Simulation summary

- LaYO3 (P3m1), +3% uniaxial deformation along [11-20]: GGA-PBEsol lattice constant a 3.753 Å, c lattice constant 5.894 Å, theoretical density 6.223 g/cm3, mean nearest-neighbour (NN) spacing 2.292 Å, minimum distance from La to its nearest neighbors 2.326 Å, largest La–ligand distance in the first coordination shell 2.620 Å
- Na3OCl (Pm-3m), +2% isotropic strain within the (111) plane: GGA-PBEsol lattice constant a 4.523 Å, theoretical density 2.163 g/cm3, mean nearest-neighbour (NN) spacing 2.442 Å, minimum distance from O to its nearest neighbors 2.261 Å, largest O–ligand distance in the first coordination shell 2.261 Å, ε_⊥ (normal to the (111) plane) -1.341 %; vs experiment: unstrained Na3OCl (Pm-3m): a = 4.492 Å (295 K, powder X-ray diffraction)
- cubic Co3O4, at p = 8 GPa: GGA-PBEsol lattice constant a 7.900 Å, theoretical density 6.487 g/cm3, mean nearest-neighbour (NN) spacing 1.877 Å, avg. 1NN shell distance (Co site) 1.883 Å; vs experiment: Co3O4 (Fd-3m) at ambient pressure: density 6.07 g/cm³ (288 to 298 K); Co3O4 (spinel, Fd-3m) at ambient pressure: a = 8.11 Å
- SnGe2Se3 (P-3m1), +1% isotropic strain within the (0001) plane: GGA-PBE lattice constant a 4.135 Å, c lattice constant 9.979 Å, theoretical density 5.630 g/cm3, mean nearest-neighbour (NN) spacing 2.888 Å, minimum distance from Sn to its nearest neighbors 3.003 Å, largest Sn–ligand distance in the first coordination shell 3.003 Å
- NbSbBr (P-6m2), +1% biaxial strain in the (0001) plane: rev-vdW-DF2 lattice constant a 3.334 Å, c lattice constant 14.85 Å, theoretical density 6.843 g/cm3, mean nearest-neighbour (NN) spacing 2.792 Å, minimum distance from Br to its nearest neighbors 2.685 Å, largest Br–ligand distance in the first coordination shell 2.685 Å
- Er2HfMn20C6 (Fm-3m): GGA-PBE lattice constant a 10.69 Å
- Mo2S2SeTe (P3m1): rVV10 lattice constant a 3.339 Å, c lattice constant 26.15 Å, theoretical density 6.085 g/cm3, mean nearest-neighbour (NN) spacing 2.546 Å
- MnFe3Pd2Pt2 (P4mm), -3.6% uniaxial deformation along [001]: GGA-PBE lattice constant a 2.798 Å, c lattice constant 14.39 Å, theoretical density 12.17 g/cm3, mean nearest-neighbour (NN) spacing 2.666 Å, minimum distance from Pd to its nearest neighbors 2.654 Å, largest Pd–ligand distance in the first coordination shell 2.798 Å
- Al2Ga2P2AsSb (Cm), -0.5% isotropic strain within the (100) plane: GGA-PBEsol lattice constant a 13.36 Å, unit-cell edge length b 3.996 Å, c lattice constant 6.913 Å, theoretical density 4.132 g/cm3, mean nearest-neighbour (NN) spacing 2.404 Å, minimum distance from As to its nearest neighbors 2.409 Å
- zabuyelite (Li2CO3) (C2/c), -1.5% isotropic strain within the (100) plane: GGA-PBE lattice constant a 8.414 Å, unit-cell edge length b 4.941 Å, c lattice constant 6.224 Å, theoretical density 2.067 g/cm3, mean nearest-neighbour (NN) spacing 1.495 Å, minimum distance from Li to its nearest neighbors 1.895 Å; vs experiment: Li2CO3 (C2/c): a = 8.345, b = 4.975, c = 6.16 Å (4 K, neutron powder diffraction, on the paper's own axes); unstrained Li2CO3 (monoclinic, C2/c): density 2.11 g/cm³ (298 K)
- TaSi4C5 (Cm): GGA-PBE lattice constant a 5.464 Å, unit-cell edge length b 3.154 Å, c lattice constant 13.30 Å, theoretical density 5.170 g/cm3, mean nearest-neighbour (NN) spacing 1.924 Å, lattice parameter β (conventional cell) 97.95 deg
- VHf3N4 (R-3m), at 1.5 GPa: r2SCAN meta-GGA lattice constant a 3.154 Å, c lattice constant 30.22 Å, theoretical density 12.29 g/cm3, mean nearest-neighbour (NN) spacing 2.203 Å, average V-site bond length (6 nearest neighbors) 2.159 Å